First-principles data

At the PBEsol level, Ti3O in P312, trigonal ((0001) in-plane biaxial strain of +2%) shows a theoretical band-gap energy of 0.00 eV.

According to HSE06@PBE, ZnMgGeO4 in Imma, orthorhombic has a theoretical band-gap energy of 3.73 eV.

According to HSE06@PBE, ordered Mg0.125Cd0.5Zn0.375O in Pm, monoclinic (+2.4% [001] uniaxial strain) has a theoretical band-gap energy of 1.76 eV.

Measurements on Al2Mo (phase not stated) at ambient pressure find a band gap of 0 eV (metallic, no gap). According to PW91, Al2Mo in I41/amd, tetragonal (pressure: 2 GPa) has a theoretical band-gap energy of 0.00 eV.

According to RPBE, a nanosheet of MoTe2 has a theoretical band-gap energy of 1.01 eV.

According to RPBE, Ti2Ag5F13 in C2/m, monoclinic ((001) in-plane biaxial strain of +1.5%) has a theoretical band-gap energy of 1.90 eV.

In experiments on BaSrTi2O6 (alloy, Pm-3m), the band gap is 3.46 eV (film, optical absorption edge). According to HSEsol, BaSrTi2O6 in R3m has a theoretical band-gap energy of 3.45 eV.

According to HSE06, SnWSe2Te2 in P3m1, trigonal has a theoretical band-gap energy of 0.00 eV.